[DFT (r2SCAN)] manganese oxyhydroxide (MnO(OH)) (No. 62): B0 = 95 GPa [measured: bulk modulus = 84 GPa (powder, energy-dispersive XRD in a multi-anvil press)]
[DFT (r2SCAN)] ThRhSi (No. 109): cell volume per atom = 20.8 Å³/atom
[r2SCAN+rVV10] platinum(II) bromide (PtBr2) (No. 71): ΔEf = -0.22 eV atom⁻¹ [measured: PtBr2 (phase not stated): formation enthalpy = -82 kJ/mol (298 K)]
[DFT (r2SCAN)] FeSbAs (No. 31): maximum local moment m_max = 2.05 μ_B, μ_0M_s = 0.10 T, magnitude of the spin polarisation of the Fermi-level density of states = 22 %, energetic preference for ferromagnetism over the lowest-lying alternative ordering = -23.8 meV per magnetic atom
[r2SCAN+U] AgCoCl4 (No. 10): ΔEf = -0.76 eV atom⁻¹
[DFT-PBE] Y2NCl3 (No. 12): D_calc = 3.28 g/cm³, formation energy ΔEcp relative to the most competing phases = -29 meV/atom, cohesive energy Ec = 5.16 eV atom⁻¹
[DFT (r2SCAN)] VFeBC (No. 63): formation energy ΔEcp relative to the most competing phases = 67 meV/atom, Fermi-level density of states = 0.36 per eV per atom
[DFT (r2SCAN)] C14 HfOs2: cell volume per atom = 16.5 Å³/atom
[DFT (r2SCAN)] Re2OsAl4Si2 (No. 123): cell volume per atom = 13.6 Å³/atom
[DFT-PBE] Cs7PTe2 (P63/mmc): magnetic moment per atom = 0.00 μB per atom
[hybrid DFT (HSE06)] lithium niobite (LiNbO2) (No. 166): Eg (HSE06) = 2.47 eV
[r2SCAN+rVV10] vacancy-ordered double perovskite Cs2PtCl6 (Fm-3m): D_calc = 4.29 g/cm³, formation energy ΔEcp relative to the most competing phases = -194 meV/atom, cohesive energy Ec = 3.32 eV atom⁻¹ [measured: density = 4.197 g/cm³]
[r2SCAN+rVV10] ruthenium diboride (RuB2) (No. 62): cell volume per atom = 8.7 Å³/atom [measured: RuB2 (Pmmn): volume = 8.97 Å³/atom (diffraction)]
[DFT-PBE] FeSiS (P21/c): magnetic moment per atom = 0.00 μB per atom
[hybrid DFT (HSE06)] Cu2Cd3P10 (R3m): calculated band gap = 1.49 eV
[DFT (r2SCAN)] Tl2HgGeTe4 (No. 121): magnetic moment per atom = 0.00 μB per atom
[DFT (r2SCAN)] SiO2 (I-43m): calculated minimum vertical gap between the valence and conduction bands = 6.67 eV [measured: SiO2 (P42/mnm): optical gap = 8.75 eV (single crystal, 290 K, optical absorption threshold)]
[DFT (r2SCAN)] SiHS (Fdd2), no spin: D_calc = 1.65 g/cm³, cohesive energy Ec = 3.66 eV atom⁻¹
[DFT-PBE] UB12 (Fm-3m): magnetic moment per atom = 0.00 μB per atom
[DFT (r2SCAN)] CaB2O4 (Ama2): D_calc = 3.31 g/cm³, cohesive energy Ec = 6.53 eV atom⁻¹ [measured: CaB2O4 (calciborite, Pccn): density = 2.88 g/cm³]
[BEEF-vdW] CaBr2F8 (P4/mcc): D_calc = 2.85 g/cm³
[r2SCAN+rVV10] actinium oxyfluoride (AcOF) (No. 166): formation energy ΔEcp relative to the most competing phases = -55 meV/atom
[DFT (r2SCAN)] Hf2ZrN (No. 194): ΔEf = -0.96 eV atom⁻¹
[DFT-PBE] KTlSe2 (No. 140): cell volume per atom = 31.0 Å³/atom